Computed values

scandium aluminate perovskite by r²SCAN => theoretical energy gap 5.19 eV
BiSe₃Si in R3̄, #148 by HSE06 => theoretical energy gap 1.30 eV
GeMnO₄ in I4₁md, #109 by HSE06 => theoretical energy gap 2.45 eV
CGa₇ in Fmm2, #42 by r²SCAN => theoretical energy gap 0.00 eV
Fe₂Mo₃O₈ in P6₃mc, #186 by r²SCAN+U => theoretical energy gap 1.56 eV; vs observed: band gap 1.0 eV (polar hexagonal A2Mo3O8 (kamiokite type), single crystal, optical transmittance)
CsFMoO₃ in P4bm, #100 by HSE06 with spin-orbit coupling => theoretical energy gap 2.87 eV
CeH₄Y in P4/mmm, #123 by HSE06 => theoretical energy gap 0.00 eV
LaMoN₃ in P4mm, #99 by HSE06 => theoretical energy gap 0.00 eV
Fe₃LaO₆ in Iba2, #45 by r²SCAN => theoretical energy gap 1.37 eV
CuGaS₃Zn in C222, #21 by r²SCAN => theoretical energy gap 1.28 eV
Ba₂Se₅V₂ in Cmcm, #63 by r²SCAN => theoretical energy gap 0.00 eV
B₇BrO₁₃Rh₃ in F4̄3c, #219 by HSE06 => theoretical energy gap 3.09 eV